First-principles data

| Compound | Symmetry | System | Method | Remark | Result | experimental value |
|---|---|---|---|---|---|---|
| MoAl5 | R-3c | - | HSE | - | average volume per atom 15.2 Å^3/atom | volume 15.47 Å³/atom (diffraction) |
| TaF3Br | C2/m, No. 12 | - | HSE06+D3(BJ) | doubtful | CBM effective mass 4.32 mₑ | - |
| KSbF6 | Fm-3m, No. 225 | uniaxial strain ε = +1.5% along [001] | GGA-PBEsol | without LO-TO splitting | highest Γ-point phonon frequency 640 1/cm | - |
| InB4N5 | I-4 | - | GGA-PBEsol | - | calculated direct band gap 4.680 eV | - |